Calculated properties

MACE-MPA-0+D3(BJ) (machine-learned potential) predicts that a sheet of In6TeSe2S3 in Cm, no. 8 (thickness 1 layer) has an energy of formation of -0.4 eV/atom.
DFT-PBE predicts that Co2NiSi6 in P-3m1 (remark: doubtful: it includes the strain energy of another functional's geometry) has an energy of formation of -0.4 eV/atom.
SevenNet-l3i5+D3(BJ) (machine-learned potential) gives a sheet of SnZnSe2 in R3m, no. 160 (thickness 1 layer) an energy of formation of -0.3 eV/atom.
PET-OMat-S (machine-learned potential) gives Ge2Sc3SbSe4Te4 in C222 an energy of formation of -0.7 eV/atom.
DFT-PBE gives InGaAs2 in P3m1 (remark: doubtful: it includes the strain energy of another functional's geometry) an energy of formation of -0.3 eV/atom.
PET-OMat-S (machine-learned potential) predicts that TiNbW2Al12 in I4/mmm, no. 139 has an energy of formation of -0.3 eV/atom.
DFT-PBE predicts that Ba2CoMnO5 in P4/mmm, no. 123 has an energy of formation of -2.0 eV/atom.
SevenNet-l3i5 (machine-learned potential) gives Ti2FeCo in P4/mmm, no. 123 an energy of formation of -0.5 eV/atom.
DFT-PBEsol gives TiWTa2Ge4Si4 in C222, no. 21 an energy of formation of -0.4 eV/atom.
MACE-MPA-0 (machine-learned potential) gives BaPbSr2Sn4O12 in P4/mmm an energy of formation of -2.1 eV/atom.
PBE+rVV10L predicts that Nb3Sn in Pm-3m, no. 221 (remark: doubtful: it includes the strain energy of another functional's geometry) has an energy of formation of -0.1 eV/atom. As measured, NbSn0.3333 (alloy, Pm-3n) has a formation enthalpy of -21.59 kJ/mol (298 K, Knudsen effusion mass spectrometry at high temperature).
DFT-PBE gives YAlO3 in R-3c (remark: doubtful: it includes the strain energy of another functional's geometry) an energy of formation of -3.3 eV/atom. Experiment gives YAlO3 (perovskite, Pnma) a formation enthalpy of -1813.4 kJ/mol (298 K).
PBE+D4 gives a sheet of BO2N in Pmm2, no. 25 (thickness 1 layer) (remark: doubtful: it includes the strain energy of another functional's geometry) an energy of formation of -0.7 eV/atom.
DFT-PBE predicts that YInZn2Si2N6 in P1 (remark: doubtful: it includes the strain energy of another functional's geometry) has an energy of formation of -0.7 eV/atom.
MACE-MPA-0 (machine-learned potential) gives ordered YSc0.5Al2.5N4 in P1, no. 1 an energy of formation of -1.3 eV/atom.
PET-MAD-S 1.6 (machine-learned potential) predicts that Cs2PdF6 in Fm-3m, no. 225 has an energy of formation of -2.4 eV/atom.